Simulation summary

compound	space group	system	experiment	functional	calculated direct band gap [eV]
tetragonal silicon diselenide (SiSe$_{2}$)	I-42d, no. 122	(110)-oriented surface, film thickness 10.6 Å	-	DFT-PBE	1.950
Ga3P2As	P3m1	-	-	HSE06@PBE	2.252
Sn2AsBr	Pmn21, No. 31	-	-	DFT-PBE	0.834
monoclinic Ba$_{2}$LaNbO$_{6}$	C2/m, no. 12	(010)-oriented surface, film thickness 12.3 Å	-	DFT-PBEsol	2.947
hexagonal aluminum monoxycarbide (Al$_{2}$CO)	P-6m2, no. 187	(11-20)-oriented surface, film thickness 5.2 Å	-	DFT-PBEsol	2.484
cubic gallium nitride	-	(110)-oriented surface, film thickness 6.4 Å	bulk GaN (zincblende, F-43m): band gap = 3.23 eV (direct, modulated photoreflectance)	PBE+D3(BJ)	1.680
rhombohedral AlInO$_{3}$	R3c, no. 161	(11-20)-oriented surface, film thickness 5.2 Å	-	HSE06@PBE	3.111
monoclinic molybdenum sulfide selenide (MoSeS)	C2/m, no. 12	-	-	PBE+D3(BJ)	1.327
Ga2BSbAs2	P3m1	(11-20) surface, 5.8 Å film	-	HSEsol	0.751
monoclinic WSSe	Cm, no. 8	two-dimensional structure, 2-layer slab	WSSe (alloy, P63/mmc): optical gap = 1.77 eV (1 layer, micro-photoluminescence peak)	r²SCAN+D3(BJ)	1.738
monoclinic ZnSnPAs	Cc, no. 9	(010)-oriented surface, film thickness 8.2 Å	-	HSE03	1.423
CuInTe2	P-4m2	sheet, 5 layers	bulk CuInTe2 (chalcopyrite, I-42d): band gap = 0.95 eV (298 K)	DFT-HSE06	0.887
NaLaO2	I41/amd	(110) surface, 10.2 Å film	-	PBE+D3	1.881
Ge2SiH	-	sheet, with Cl for the outermost H	-	DFT-PBEsol	0.673
HfZrTiS6	R3	sheet, 1 layer	-	r²SCAN+D3(BJ)	1.409
baddeleyite-type NbNO	-	(001)-oriented surface, film thickness 10.2 Å	NbNO (P21/c): band gap = 2.1 eV (film)	PBE0@PBE	3.626
tungstenite (tungsten disulfide)	P6$_{3}$/mmc, no. 194	-	smallest direct gap = 1.97 eV (roughly, as the A exciton's energy, at an unstated temperature, by spectroscopic ellipsometry, on exfoliated multilayer flakes)	LDA (VWN)	1.778
orthorhombic germanium selenide	-	two-dimensional structure, 1 monolayer	GeSe (Pnma): smallest direct gap = 1.52 eV (nanostructure, 4 layers, diffuse reflectance)	HSE06@PBE	1.604
monoclinic InGaSe$_{2}$	Pm, no. 6	two-dimensional structure, 1 monolayer	-	HSE06@PBE	2.561
beta-lithium sulfate	-	-	-	HSE06@PBE	8.156
rhombohedral Al$_{2}$SeS	R3m, no. 160	two-dimensional structure, 4-layer slab	-	HSE06+D3(BJ)	3.168
tetragonal cadmium chloride (CdCl$_{2}$)	P-4m2, no. 115	two-dimensional structure, 1 monolayer	bulk CdCl2 (R-3m): band gap = 6.4 eV (single crystal, near-normal-incidence reflectance)	PBE0@PBE	5.879
A-type lutetium oxide	P-3m1, no. 164	(0001)-oriented surface, film thickness 11.4 Å	bulk Lu2O3 (Ia-3): band gap = 5.79 eV (optical spectra)	HSEsol	5.367
tetragonal YZnAsO	P4/nmm, no. 129	-	band gap = 1.9 eV (optical)	DFT-PBE	1.218
zinc-blende boron phosphide	F-43m, no. 216	(110)-oriented surface, film thickness 9.6 Å	BP (F-43m): smallest direct gap = 4.25 eV (film, photo- and electroreflectance)	DFT-PBE	1.516
α-quartz germanium dioxide	-	(0001)-oriented surface, film thickness 9.5 Å	bulk GeO2 (hexagonal, quartz type, P3121): band gap = 6.6 eV	HSE06@PBE	5.463
orthorhombic GeSiO$_{4}$	C222$_{1}$, no. 20	(110)-oriented surface, film thickness 15.2 Å	-	PBE0@PBE	6.650
trigonal Ga$_{2}$AlSb$_{3}$	P3m1, no. 156	(11-20)-oriented surface, film thickness 8.8 Å	-	SCAN	1.142
B3 magnesium selenide	-	(110)-oriented surface, film thickness 6.3 Å	bulk MgSe (zincblende, F-43m): band gap = 4.0 eV	rSCAN	3.304
wurtzite AlP	P63mc	-	AlP (F-43m): smallest direct gap = 3.6 eV (298 K, at zone centre)	DFT-HSE06	3.160
rhombohedral sodium yttrium fluoride (NaYF$_{4}$)	R-3m, no. 166	-	-	HSEsol	9.144
rhombohedral In$_{3}$Al$_{2}$P$_{4}$As	R3m, no. 160	(11-20)-oriented surface, film thickness 4.0 Å	-	PBEsol+D3(BJ)	2.090